First-principles data

| compound | space group | case | theory | result | experiment |
|---|---|---|---|---|---|
| TiGeO4 | Cmmm, no. 65 | constrained to the SnGeO4 lattice | DFT (PBE) | isotropic shear modulus μ (Hill approximation) 90.12 GPa; Hill Young's modulus EH 218.0 GPa | - |
| CuGaS2 | P63/mmc, no. 194 | - | SevenNet-l3i5 (machine-learned potential) | isotropic shear modulus μ (Hill approximation) 17.18 GPa; Hill Young's modulus EH 47.45 GPa; elastic stiffness constant C11 75.64 GPa; elastic stiffness constant C12 37.49 GPa; elastic stiffness constant C13 46.49 GPa; elastic stiffness constant C33 277.5 GPa | - |
| Zr6CB5 | C2/m, no. 12 | - | SevenNet-l3i5 (machine-learned potential) | isotropic shear modulus μ (Hill approximation) 99.95 GPa; Hill Young's modulus EH 253.8 GPa | - |
| Sr6CN2Se | P4/mmm, no. 123 | - | SevenNet-0 (machine-learned potential) | isotropic shear modulus μ (Hill approximation) 26.18 GPa; Hill Young's modulus EH 65.26 GPa; elastic stiffness constant C11 87.80 GPa; elastic stiffness constant C12 20.56 GPa; elastic stiffness constant C13 18.77 GPa; elastic stiffness constant C33 94.53 GPa | - |
| NbAs | I41md | - | MACE-MPA-0 (machine-learned potential) | isotropic shear modulus μ (Hill approximation) 96.13 GPa; Hill Young's modulus EH 244.1 GPa; elastic stiffness constant C11 323.8 GPa; elastic stiffness constant C12 144.9 GPa; elastic stiffness constant C13 115.6 GPa; elastic stiffness constant C33 225.5 GPa | - |
| wurtzite ZnS | P63mc | - | DFT (PBEsol) | isotropic shear modulus μ (Hill approximation) 33.69 GPa; Hill Young's modulus EH 88.36 GPa; elastic stiffness constant C11 125.3 GPa; elastic stiffness constant C12 59.33 GPa; elastic stiffness constant C13 46.18 GPa | shear modulus 33.3 GPa (single crystal), Young's modulus 87.3 GPa (single crystal), C11 131.2 GPa, C12 59 GPa (single crystal, ultrasonic), C13 50.9 GPa |
| Hf3Si3N8 | R-3m, no. 166 | - | PET-MAD-S 1.6+D3(BJ) (machine-learned potential) | isotropic shear modulus μ (Hill approximation) 87.12 GPa; Hill Young's modulus EH 233.3 GPa; elastic stiffness constant C11 371.3 GPa; elastic stiffness constant C12 193.6 GPa; elastic stiffness constant C13 139.6 GPa; elastic stiffness constant C33 491.2 GPa | - |
| WZ InAs | - | - | PET-OMAD-S (machine-learned potential) | isotropic shear modulus μ (Hill approximation) 24.31 GPa; Hill Young's modulus EH 63.16 GPa; elastic stiffness constant C11 86.51 GPa; elastic stiffness constant C12 39.99 GPa; elastic stiffness constant C13 29.89 GPa; elastic stiffness constant C33 98.68 GPa | InAs (F-43m): shear modulus 30.5 GPa (isotropic average), Young's modulus 74 GPa |
| SiVN2F2 | Pm, no. 6 | - | PET-OMat-S (machine-learned potential) | isotropic shear modulus μ (Hill approximation) 27.82 GPa; Hill Young's modulus EH 67.60 GPa | - |
| Co3Ni5Si8 | Pm, no. 6 | - | GFN1-xTB (tight binding) | isotropic shear modulus μ (Hill approximation) 50.93 GPa; Hill Young's modulus EH 133.7 GPa; polycrystalline Poisson's ratio ν (Hill average) 0.313; aggregate compressional wave velocity VP 5.838 km/s; transverse acoustic velocity vT in polycrystalline form 3.046 km/s; θD^el 430.0 K | - |
| NaLaHf2O6 | P4/mmm, no. 123 | - | MACE-MPA-0 (machine-learned potential) | isotropic shear modulus μ (Hill approximation) 79.46 GPa; Hill Young's modulus EH 206.8 GPa; elastic stiffness constant C11 318.4 GPa; elastic stiffness constant C12 79.98 GPa; elastic stiffness constant C13 108.8 GPa; elastic stiffness constant C33 331.5 GPa | - |
| BeZn2S2Se | P3m1, no. 156 | - | PET-OMat-S+D3(BJ) (machine-learned potential) | isotropic shear modulus μ (Hill approximation) 36.54 GPa; Hill Young's modulus EH 94.39 GPa; elastic stiffness constant C11 125.5 GPa; elastic stiffness constant C12 48.97 GPa; elastic stiffness constant C13 43.89 GPa; elastic stiffness constant C33 156.7 GPa | - |
| Sr3CaHF7 | Amm2, no. 38 | - | SevenNet-0 (machine-learned potential) | isotropic shear modulus μ (Hill approximation) 27.04 GPa; Hill Young's modulus EH 71.34 GPa | - |
| YCu2Er | Fm-3m, no. 225 | - | SevenNet-l3i5 (machine-learned potential) | isotropic shear modulus μ (Hill approximation) 24.88 GPa; Hill Young's modulus EH 66.88 GPa; elastic stiffness constant C11 106.8 GPa; elastic stiffness constant C12 53.78 GPa; elastic stiffness constant C44 23.84 GPa; polycrystalline Poisson's ratio ν (Hill average) 0.344 | - |
| W2Cu3Co3 | Amm2, no. 38 | - | PET-OMat-S (machine-learned potential) | isotropic shear modulus μ (Hill approximation) 77.95 GPa; Hill Young's modulus EH 208.7 GPa; polycrystalline Poisson's ratio ν (Hill average) 0.339; aggregate compressional wave velocity VP 5.065 km/s; transverse acoustic velocity vT in polycrystalline form 2.500 km/s; θD^el 362.6 K | - |
| hexagonal HfB2 | - | - | PET-MAD-S 1.6 (machine-learned potential) | isotropic shear modulus μ (Hill approximation) 208.1 GPa; Hill Young's modulus EH 457.0 GPa; elastic stiffness constant C11 457.8 GPa; elastic stiffness constant C12 3.24 GPa; elastic stiffness constant C13 92.79 GPa; elastic stiffness constant C33 414.3 GPa | shear modulus 223 GPa (ceramic), Young's modulus 480 GPa (hexagonal) |
| Mg2SeSO8 | Amm2, no. 38 | - | SevenNet-0 (machine-learned potential) | isotropic shear modulus μ (Hill approximation) 38.54 GPa; Hill Young's modulus EH 94.81 GPa | - |
| NiO | F-43m, no. 216 | - | rigid-ion Morse (force field) | isotropic shear modulus μ (Hill approximation) 33.75 GPa; Hill Young's modulus EH 93.88 GPa; elastic stiffness constant C11 160.4 GPa; elastic stiffness constant C12 135.0 GPa; elastic stiffness constant C44 63.27 GPa; polycrystalline Poisson's ratio ν (Hill average) 0.391 | NiO (Fm-3m): shear modulus 90.8 GPa (at 298 K, from the elastic constants), Young's modulus 220 GPa (298 K, fully dense); NiO (trigonal, R-3m): Poisson's ratio 0.278 (single crystal, 296 K, Hill average from single-crystal constants, ultrasonic pulse) |
| Pt3CoSi4 | Pm, no. 6 | - | PET-OMat-S (machine-learned potential) | isotropic shear modulus μ (Hill approximation) 75.44 GPa; Hill Young's modulus EH 198.7 GPa | - |
| CdBe3S2Se2 | P3m1, no. 156 | - | PET-OMAD-S (machine-learned potential) | isotropic shear modulus μ (Hill approximation) 37.86 GPa; Hill Young's modulus EH 96.72 GPa; elastic stiffness constant C11 118.4 GPa; elastic stiffness constant C12 45.34 GPa; elastic stiffness constant C13 39.67 GPa; elastic stiffness constant C33 171.8 GPa | - |
| Ga2AlAs2Sb | P3m1, no. 156 | - | DFT-LDA | isotropic shear modulus μ (Hill approximation) 38.37 GPa; Hill Young's modulus EH 96.40 GPa; elastic stiffness constant C11 123.0 GPa; elastic stiffness constant C12 43.03 GPa; elastic stiffness constant C13 32.05 GPa; elastic stiffness constant C33 133.2 GPa | - |
| rock-salt YSb | Fm-3m, no. 225 | - | PET-OMat-S (machine-learned potential) | isotropic shear modulus μ (Hill approximation) 31.40 GPa; Hill Young's modulus EH 80.06 GPa; elastic stiffness constant C11 138.8 GPa; elastic stiffness constant C12 19.46 GPa; elastic stiffness constant C44 19.82 GPa | - |
| SnGe | P63mc, no. 186 | - | GFN1-xTB (tight binding) | isotropic shear modulus μ (Hill approximation) 23.13 GPa; Hill Young's modulus EH 62.02 GPa; ΔE (vs. P-3m1 phase) -68.90 meV/atom; polycrystalline Poisson's ratio ν (Hill average) 0.341; empirically estimated Vickers hardness 3.493 GPa; aggregate compressional wave velocity VP 4.126 km/s | - |
| GeSi7 | P-43m, no. 215 | - | GFN1-xTB (tight binding) | isotropic shear modulus μ (Hill approximation) 44.53 GPa; Hill Young's modulus EH 113.1 GPa; elastic stiffness constant C11 125.7 GPa; elastic stiffness constant C12 60.10 GPa; elastic stiffness constant C44 54.65 GPa | - |